We ran r²SCAN+D3(BJ) on the point defect As_Se (site 3 of 3) in Ga4 S1 Se3 in Pm (1 out of 12) (remark: doubtful) and found that its net spin magnetic moment per cell is 0.001 Bohr magnetons and its maximum site-projected spin moment is 0.000 Bohr magnetons.

We ran PBE+D3 on orthorhombic MgSiN2 in Pna21 and found that its theoretical largest energy gap near the Fermi level is 4.129 eV and its theoretical energy separation between the highest filled and lowest empty states is 4.129 eV. Measurements on MgSiN2 (Pna21) find a band gap of 5.6 eV (wurtzite-type superstructure, orthorhombic, powder, X-ray absorption and emission spectroscopy).

When a sheet of SnSSe is calculated with GGA-PBEsol (remark: doubtful), the electron affinity is 5.39 eV.

We ran GGA-PBEsol on C5 Nb1 Ta4 in R-3m and found that its density of states N(E) averaged over approximately E_F ± 0.4 eV is 0.315 states/eV per atom.

We ran GGA-PBEsol on the point defect V_C^0 (site 3 of 5) in C1 Ge1 in P3m1 (30-atom host supercell) and found that its avg. 1NN radial relaxation around the defect (+ outward, − inward) is -0.073 Å and its max. displacement of host atoms is 0.079 Å.

When the point defect Cu_i^0 in Ag10 P1 S8 Sb1 in Cm (40-atom host supercell) is calculated with r2SCAN meta-GGA, the net spin magnetic moment per cell is 1 Bohr magnetons and the maximum site-projected spin moment is 0.127 Bohr magnetons.

We ran MACE-MPA-0 (machine-learned potential) on the point defect S_N (site 1 of 4) in Ge1 Mg2 N4 Si1 in Pc (1 out of 16) and found that its substitutional energy is 1.52 eV.

When a (010) slab of O8 Si3 Zr1 in Cmmm (thickness t = 9.5 Å) is calculated with GGA-PBE (remark: doubtful: it includes the strain energy of another functional's geometry), the γ_surf is 0.95 J/m2.